First-principles data

Within r2SCAN+rVV10, KSeCN (space group P21/c) is found to have a frequency of the lowest Γ-point optical mode of 38 cm^-1 and a highest zone-centre phonon wavenumber with the longitudinal-optical (LO) correction of 2116 cm^-1.
Within r2SCAN with independent particles and HSE06's gap, where absorption reaches 1 per μm, Ag2BaS2 (space group P-3m1, trigonal) (gap: HSE06, wavelength: 589, thickness: 500) is found to have a threshold energy hν for an absorption coefficient of 1 per micron of 2.01 eV.
LiIr2Be (space group Fm-3m) was studied in DFT (PBE), where its transport spin polarization (negative if minority spins dominate) equals 0.0 %.
Within r2SCAN+rVV10, AlCd2AgSe4 (space group I-42m, tetragonal) is found to have a magnetization M of 0.00 μ_B/atom.
Tc2Ti (space group I4/mmm, tetragonal) was studied in r2SCAN meta-GGA, where its density equals 9.23 g/cm3, its formation energy with respect to competing phases equals 18 meV per atom, its crystal binding energy relative to isolated atoms equals 6.14 eV atom⁻¹ and its N(EF) equals 0.60 per eV per atom.
MgIrB (space group P6222) was studied in r2SCAN meta-GGA, where its photon-energy span of the hyperbolic band equals 0.00 eV, its chroma √(a*² + b*²) equals 1, its L* equals 74, its a* value equals -1, its color coordinate b* equals 0.00 and its lowest principal plasma energy equals 1.67 eV.
ZrCuSi2 (space group P4/nmm) was studied in linear response in r2SCAN, where its EPC constant λ equals 0.38.
Within r2SCAN meta-GGA, MgLi4P2 (space group Pmm2, orthorhombic) is found to have a me* of 0.45 mₑ.
TiCoCsO4 (space group P2_1/m, monoclinic) was studied in the Bethe-Salpeter equation (on r2SCAN's bands), where its S1 exciton binding energy (BSE) equals 1.229 eV, its energy offset ΔE of the lowest optically bright exciton from the lowest singlet state equals 800 meV, its energy difference ΔE between the first non-dark singlet state and the lowest singlet state equals 800 meV, its total oscillator strength per unit volume of the lowest-energy bright exciton equals 0.17 per nm³, its lowest bright exciton oscillator strength for optimally polarised light equals 0.5 per nm³ and its singlet–triplet exchange splitting of the lowest exciton equals 613.9 meV.
SrKSb (space group Pnma, orthorhombic) was studied in r2SCAN+rVV10, where its ΔEf equals -0.98 eV atom⁻¹.
TiLi5N3 (space group Imm2, orthorhombic) was studied in r2SCAN meta-GGA, where its mean atomic volume equals 9.4 A^3/atom.
Within r2SCAN+rVV10, CaKI3 (space group Pnma, orthorhombic) is found to have a mean atomic volume of 40.2 A^3/atom.
Within r2SCAN+rVV10, AgBrCl6 (space group R-3) is found to have a mean atomic volume of 24.4 A^3/atom.
Within r2SCAN meta-GGA, Hg2BiF5 (space group P2_1/m, monoclinic) is found to have a magnetization M of 0.00 μ_B/atom.
InCuGe2P4 (space group I-42m, tetragonal) was studied in r2SCAN meta-GGA, where its density equals 4.50 g/cm3, its formation energy with respect to competing phases equals 39 meV per atom and its crystal binding energy relative to isolated atoms equals 3.61 eV atom⁻¹.
double perovskite BiNaCs2Cl6 was studied in r2SCAN+rVV10 (remark: without LO-TO splitting), where its top zone-centre optical mode equals 287 cm^-1. Measurements on BiNaCs2Cl6 (Fm-3m) find a highest zone-centre phonon of 286 cm⁻¹ (film, Raman).